Nb5S2 (I4/mmm) / MACE-MPA-0 (machine-learned potential) / volume: 18.2 A^3/atom
AlGa4As4Sb (No. 160) / r2SCAN+rVV10 / volume: 23.7 A^3/atom
Sn6As2PSe6 (C2/m) / rev-vdW-DF2 / volume: 25.2 A^3/atom
RbICl (No. 2) / r2SCAN+D3(BJ)-ATM / volume: 40.2 A^3/atom
NbLaBa2O6 (No. 12) / SevenNet-0+D3(BJ) (machine-learned potential) / volume: 16.4 A^3/atom [experiment: volume = 15.61 Å³/atom (300 K, diffraction)]
MnCuSrTe3 (No. 11) / r²SCAN / volume: 28.1 A^3/atom
InGa4PAs4 (R3m) / PBEsol / volume: 23.2 A^3/atom
SrTeSe (Cc) / PBEsol / volume: 31.6 A^3/atom
AlSr (No. 12) / r2SCAN+D4 / volume: 36.8 A^3/atom
Al2CuPt2Ru3 (No. 123) / PET-OMat-S (machine-learned potential) / volume: 14.1 A^3/atom
CrMo2C2 (C2/m) / HSE12 / volume: 11.0 A^3/atom
ordered GaP0.75Sb0.25 (No. 8) / HSE06 / volume: 22.3 A^3/atom